First-principles data

HSE06+D3(BJ) run on C2H2O4 (P21/c) finished: mean atomic volume = 9.7 Å^3/atom; vs observed: volume 9.81 Å³/atom (298 K, diffraction)
HSE06 run on HfSbBi (P4/nmm) finished: mean atomic volume = 25.7 Å^3/atom
LDA run on Cu2In (Fd-3m) finished: mean atomic volume = 13.9 Å^3/atom
r2SCAN run on In4As3Bi (P-43m) finished: mean atomic volume = 30.8 Å^3/atom
HSE06 run on Mg2C3 (C2/m), +1.5% biaxial strain in the (100) plane finished: mean atomic volume = 11.0 Å^3/atom
PBEsol run on lutetium indium sulfide (LuIn2S4) (Imma, #74) finished: mean atomic volume = 24.0 Å^3/atom
PBEsol run on VW intermetallic (P4/nmm, #129) finished: mean atomic volume = 14.3 Å^3/atom
PBEsol run on YAg3P (P4mm) finished: mean atomic volume = 18.9 Å^3/atom
HISS run on Sb2Te3 (P21/m) finished: mean atomic volume = 35.3 Å^3/atom; vs observed: Sb2Te3 (R-3m): volume 31.97 Å³/atom (302 K, diffraction)
HSE06 run on KNO3 (potassium nitrate) (R32, #155) finished: mean atomic volume = 17.8 Å^3/atom; vs observed: KNO3 (R3m): volume 15.53 Å³/atom (298 K, diffraction)
MACE-MPA-0 (machine-learned potential) run on sodium lithium silver iodide (NaLi2AgI4) (I-42m, #121), under uniaxial strain of -3% in the [110] direction finished: mean atomic volume = 37.1 Å^3/atom
r2SCAN run on PbSe2 (lead diselenide) (I4/mcm, #140), under uniaxial strain of +1.5% in the [100] direction finished: mean atomic volume = 27.3 Å^3/atom
BEEF-vdW run on Nb4CN (P-3m1, #164) finished: mean atomic volume = 14.0 Å^3/atom
PBEsol run on ScAuAg intermetallic (I4mm, #107) finished: mean atomic volume = 17.9 Å^3/atom
MACE-MPA-0 (machine-learned potential) run on Zr2Ga intermetallic (P63/mmc, #194) finished: mean atomic volume = 20.0 Å^3/atom; vs observed: Zr2Ga (I4/mcm): volume 20.39 Å³/atom (diffraction)
r2SCAN run on ordered Cd0.5Mg0.5O (P63/mmc, #194) finished: mean atomic volume = 15.8 Å^3/atom
r2SCAN run on barium yttrium silver sulfide (Ba2YAg5S6) (C2/m, #12), (010) biaxial strain, ε = +0.5% finished: mean atomic volume = 23.4 Å^3/atom
PBEsol run on TaPd2Zn (P4/mmm) finished: mean atomic volume = 14.7 Å^3/atom
rev-vdW-DF2 run on zirconium tin selenide (ZrSn2Se6) (P-3m1, #164) finished: mean atomic volume = 26.6 Å^3/atom
PET-MAD-S 1.6+D3(BJ) (machine-learned potential) run on stannite HgCu2SiTe4 (I-42m, #121) finished: mean atomic volume = 27.6 Å^3/atom
PBEsol run on Cd5STe4 (I-4) finished: mean atomic volume = 32.0 Å^3/atom
r2SCAN run on MoPt2-type VPt2 (Immm), -2.25% biaxial strain in the (010) plane finished: mean atomic volume = 14.1 Å^3/atom; vs observed: unstrained VPt2 (Immm): volume 14.39 Å³/atom (diffraction)
PET-MAD-S 1.6 (machine-learned potential) run on SrPd2Au4 (I4/mmm) finished: mean atomic volume = 19.3 Å^3/atom
rVV10 run on TiTe3 (titanium tritelluride) (Cmcm, #63) finished: mean atomic volume = 28.6 Å^3/atom